Computed values

Q: What does DD-RSH-CAM with spin-orbit coupling give for SrBi2O6 (space group P-31m, no. 162) (on the r2SCAN structure)?
A: The theoretical smallest direct band-gap energy Eg,dir is 4.23 eV.

Q: What does PBE0 give for rock-salt CrN (space group Fm-3m, no. 225) (on the r2SCAN structure)?
A: The theoretical smallest direct band-gap energy Eg,dir is 2.54 eV.

Task: estimate the r²SCAN0 result for livingstonite HgSb4S8 (on the r2SCAN+rVV10 structure).
Answer: theoretical smallest direct band-gap energy Eg,dir 2.62 eV

Q: What does HSEsol give for calcite-type GaBO3?
A: The theoretical smallest direct band-gap energy Eg,dir is 6.48 eV.

Task: estimate the LAK result for Ba2BiInSe5 (space group Cmc2_1, no. 36).
Answer: theoretical smallest direct band-gap energy Eg,dir 1.87 eV

Task: estimate the DFT (r2SCAN) result for CsB3O5 (space group P2_12_12_1, no. 19).
Answer: theoretical smallest direct band-gap energy Eg,dir 6.15 eV
Experimentally, CsB3O5 (P212121) has an optical gap of 7.42 eV (absorption edge).

Task: estimate the revPBE+D3 result for La2Zr2O7 pyrochlore.
Answer: theoretical smallest direct band-gap energy Eg,dir 4.05 eV

Task: estimate the DFT (PBEsol) result for KAg2PS4 (space group I-42m, no. 121).
Answer: theoretical smallest direct band-gap energy Eg,dir 1.70 eV

Q: What does hybrid DFT (HSE06) give for wolframite-type InTaO4?
A: The theoretical smallest direct band-gap energy Eg,dir is 5.53 eV.

Q: What does PBE+D3 give for scheelite-type PbMoO4 (remark: D3 may have made this false)?
A: The theoretical smallest direct band-gap energy Eg,dir is 2.82 eV.

Task: estimate the B3LYP result for LiI (space group Fm-3m).
Answer: theoretical smallest direct band-gap energy Eg,dir 5.56 eV
In the lab, it shows a band gap of 5.9 eV.

Task: estimate the HISS result for Rb3Sb2Br9 (space group P-3m1, no. 164) (on the r2SCAN+rVV10 structure).
Answer: theoretical smallest direct band-gap energy Eg,dir 2.54 eV
In experiments on it, the optical gap is 2.48 eV (at an unstated temperature).

Task: estimate the HSEsol result for PbBi2S4 (space group Pnma).
Answer: theoretical smallest direct band-gap energy Eg,dir 1.55 eV

Task: estimate the HSE06+D3 result for ZrSeS (space group P3m1, no. 156).
Answer: theoretical smallest direct band-gap energy Eg,dir 1.92 eV

Q: What does G₀W₀@r²SCAN, plus r²SCAN's shift by spin-orbit coupling give for rock-salt PbSe (space group Fm-3m, no. 225) (on the r2SCAN+rVV10 structure)?
A: The theoretical smallest direct band-gap energy Eg,dir is 0.32 eV.
In experiments on PbSe (Fm-3m), the smallest direct gap is 0.29 eV (rocksalt, 300 K, direct).

Q: What does hybrid DFT (HSE06) give for α-CdSO4?
A: The theoretical smallest direct band-gap energy Eg,dir is 5.45 eV.

Task: estimate the LC-ωPBE result for 1T-ZrS2 (on the r2SCAN+rVV10 structure).
Answer: theoretical smallest direct band-gap energy Eg,dir 7.17 eV

Task: estimate the r²SCANh result for chalcopyrite AgGaSe2 (space group I-42d).
Answer: theoretical smallest direct band-gap energy Eg,dir 1.45 eV
Experimentally, it has a band gap of 1.8 eV (chalcopyrite, 298 K).

Q: What does HSE06, corrected for spin-orbit coupling give for La4InSbS9 (space group P4_12_12, no. 92)?
A: The theoretical smallest direct band-gap energy Eg,dir is 3.17 eV.
Experimentally, it has an optical gap of 2.07 eV.

Task: estimate the r²SCANh result for sulvanite Cu3NbS4.
Answer: theoretical smallest direct band-gap energy Eg,dir 2.97 eV

Q: What does B3LYP give for alpha-SrTa2O6 (on the r2SCAN structure)?
A: The theoretical smallest direct band-gap energy Eg,dir is 5.18 eV.
Experimentally, it has a band gap of 4.4 eV (orthorhombic).

Q: What does BEEF-vdW give for cubic RbBH4 (space group F-43m)?
A: The theoretical smallest direct band-gap energy Eg,dir is 6.10 eV.

Q: What does optB86b-vdW give for orthorhombic InVO4?
A: The theoretical smallest direct band-gap energy Eg,dir is 3.04 eV.

Q: What does evGW0 give for orthorhombic Sb2Se3 (space group Pnma, no. 62) (on the r2SCAN+rVV10 structure)?
A: The theoretical smallest direct band-gap energy Eg,dir is 1.52 eV.
When Sb2Se3 (Pnma) is measured, the smallest direct gap is 1.22 eV.